DFT results

crystal; space group; case; measured; theory; remark; result
Nb9AsO25; #85; uniaxially strained by +1.5% along [110]; -; r2SCAN; -; average volume per atom 13.6 Å3/atom
InOBr; #59; -; -; evGW@r2SCAN; -; theoretical min. direct gap 4.805 eV
Mg3SnSi2O8; #12; -; -; SCAN; -; theoretical min. direct gap 2.800 eV
Hg6ZnCd5Se4Te8; Fmm2; +2.4% shear strain between [100] and [010]; -; HSE06; -; theoretical E_gap 0.48 eV
Pb3CdSe4; I4/mmm; -; -; HSE06; -; "strong-absorption edge at α = 10 × 10⁴ cm⁻¹ 1.903 eV; 589 nm reflectivity 49.24 %; n(589 nm) 5.508; n(193 nm) 1.046; imaginary part of the refractive index at 193 nm 1.571"
Co2MnNi6; C2/m; -; -; MACE-MPA-0 (machine-learned potential); -; average volume per atom 11.2 Å3/atom
In3Al2BP6; #156; under 4.5 GPa pressure; -; OFR2; -; average volume per atom 20.4 Å3/atom
Pt3Cu2; R-3m; -; -; HISS; -; theoretical E_gap 0.00 eV
C26H34N4; #2; under 1 GPa pressure; -; PBE0; -; theoretical min. direct gap 3.042 eV
C4H16Cl4FeN2; P21/c; at 1.5 GPa; -; r2SCAN+D3(BJ); -; net magnetization 0.15 Bohr magnetons per atom
In2AlGaP2As2; P1; -; -; PET-OMat-S (machine-learned potential); -; heat of formation -0.32 eV/atom
ZnCN2; #194; -; ZnCN2 (I-42d): band gap 4.32 eV (indirect gap); r2SCAN; -; theoretical E_gap 2.26 eV
ScAgNiGa; #186; -; -; r2SCAN; -; average volume per atom 16.3 Å3/atom
MoWO6; #99; uniaxially strained by -1.6% along [110]; -; r2SCAN; doubtful; m_e* 0.27 mₑ
Nb2CoNi2Si4; #156; -; -; SCAN; doubtful: it includes the strain energy of another functional's geometry; heat of formation -0.22 eV/atom
Co4PtPd2Ni3; #99; -; -; r2SCAN; doubtful: the result may have an error that comes from the set-up or the analysis; "Hill-averaged shear modulus G_H 55.13 GPa; Hill-averaged Young's modulus 152.1 GPa"
NbNi3Ge2; #194; -; -; PET-OMat-S (machine-learned potential); -; heat of formation -0.32 eV/atom
C26H17I2NO4; #2; -; -; SevenNet-l3i5+D3(BJ) (machine-learned potential); -; heat of formation -0.15 eV/atom
Mg2Cd3InCu2; #21; -; -; PBEsol; -; min. optical phonon freq. at Γ (imag. as negative) 17.72 cm-1
NbZn2Sn; #123; -; -; PBEsol; -; bulk elastic modulus 125 GPa
YRu3AlP; #187; -; -; PET-OMat-S (machine-learned potential); -; average volume per atom 16.4 Å3/atom
Pt2Ni3Al5; #12; -1.5% (001) biaxial strain; -; optB88-vdW; -; DOS within ~0.2 eV of E_F 0.378 states/eV per atom
TlHBr2; #140; -; -; PBEsol; -; "Hill-averaged shear modulus G_H 7.19 GPa; Hill-averaged Young's modulus 19.08 GPa; elastic modulus C11 31.24 GPa; elastic modulus C12 18.98 GPa; elastic modulus C13 13.84 GPa"
TiNiCo2; #123; -; -; LDA; -; net magnetization 0.30 Bohr magnetons per atom